SnSiO4 in P21, -0.5% biaxial strain in the (010) plane by DFT (PBEsol) -> a 5.303 Å, lattice constant b 4.243 Å, unit cell dimension c 7.768 Å, calculated density 4.005 g/cc, mean nearest-neighbor separation 1.744 Å, shortest Si–neighbor distance in the first coordination shell 1.624 Å
WC-type molybdenum mononitride, biaxially strained by -3% in the (0001) plane by PET-OMat-S (machine-learned potential) -> total energy per atom referenced to zero strain 33.71 meV atom⁻¹, average in-plane normal stress (+ tensile, − compressive) -19.13 GPa
Hf3Cr3C4 in P3m1 by DFT-LDA (remark: doubtful: it includes the strain energy of another functional's geometry) -> E_f -0.3 eV/atom
titanium dioxide-II by MACE-MPA-0 (machine-learned potential) -> mean atomic volume 11 Å^3/atom [expt.: TiO2 (P42/mnm): volume 10.41 Å³/atom (diffraction)]
Zn2SSe in P-4m2, +1% biaxial strain in the (001) plane by DFT (PBEsol) -> mean atomic volume 21 Å^3/atom
hexagonal iron germanide by r2SCAN meta-GGA (remark: doubtful) -> mean atomic volume 15 Å^3/atom [expt.: FeGe (P213): volume 12.89 Å³/atom (diffraction)]
SnC7 in P-43m by GFN1-xTB (tight binding) -> effective mass of electrons 0.43 m₀
zinc-blende Si0.5Sn0.5 by GFN1-xTB (tight binding) -> mean atomic volume 27 Å^3/atom
Cs4SeS4 in P-43m, biaxially strained by +3% in the (111) plane by DFT (PBEsol) -> lowest optical-branch frequency at the BZ center (negative for an imaginary mode) 24.36 cm-1, average high-frequency dielectric constant 4.289, directionally averaged long-wavelength refractive index 2.071
ordered Sn0.25Si0.25Ge0.5 in R3m by GFN1-xTB (tight binding) -> mean atomic volume 25 Å^3/atom
ordered W0.5Mo0.5SeTe in P-6m2, biaxially strained by +1% in the (0001) plane by MACE-MPA-0+D3(BJ) (machine-learned potential) -> mean atomic volume 23 Å^3/atom
silica in Ima2, biaxially strained by +0.8% in the (001) plane by PET-MAD-S 1.6 (machine-learned potential) -> total energy per atom referenced to zero strain 1.019 meV atom⁻¹, average in-plane normal stress (+ tensile, − compressive) 1.090 GPa
Mn3Ag2Cu5 in P4/mmm by DFT (PBEsol) -> a 2.816 Å, unit cell dimension c 16.57 Å, calculated density 8.826 g/cc, mean nearest-neighbor separation 2.572 Å, shortest Mn–neighbor distance in the first coordination shell 2.528 Å, longest Mn bond length in the first coordination shell 3.143 Å
LiBiO3 in R-3c by WC -> mean atomic volume 12 Å^3/atom
Co2Ni2GeSi3 in Pm by DFT (PBE) -> density of electronic states g(E) within roughly 0.2 eV on either side of the Fermi level 0.392 states/eV per atom
magnesium hafnate in P4mm, at the lattice parameters of MgTiO3 by optB88-vdW (remark: doubtful) -> harmonic mean of the directional hole effective masses 1.443 m₀
cubic cesium hexabromostannate by DFT (PBEsol) (remark: doubtful) -> total (electronic + ionic) dielectric constant 7
gallium(II) sulfide, freestanding sheet, +1.5% in-plane uniaxial strain perpendicular to the shortest lattice vector by DFT (PBE) -> ionization energy 6.1 eV
Ta2NbN3 in P3, uniaxial strain ε = -0.8% along [11-20] by r2SCAN meta-GGA (remark: doubtful: the average over energy may be far from the value at the Fermi level itself, and can even change the other way) -> density of electronic states g(E) within roughly 0.4 eV on either side of the Fermi level 0.109 states/eV per atom
BaNi2PAs in P4mm, spins alternating (001) planes by TPSS -> density of electronic states g(E) within roughly 0.4 eV on either side of the Fermi level 0.595 states/eV per atom, maximum local spin moment 0.354 Bohr magnetons
platinum in Fm-3m by r2SCAN+rVV10 -> mean atomic volume 15 Å^3/atom [expt.: volume 15.08 Å³/atom (diffraction)]
ordered NiPtGe0.5Si1.5 in Pm, uniaxial strain ε = +0.8% along [010] by RPBE -> mean atomic volume 15 Å^3/atom
NaCl-type tin selenide, uniaxial strain ε = -1.5% along [001] by DFT (PBE) -> lowest optical-branch frequency at the BZ center (negative for an imaginary mode) -27.28 cm-1
Cs3FeZn2F9 in P63/mmc by PBE+U -> mean atomic volume 17 Å^3/atom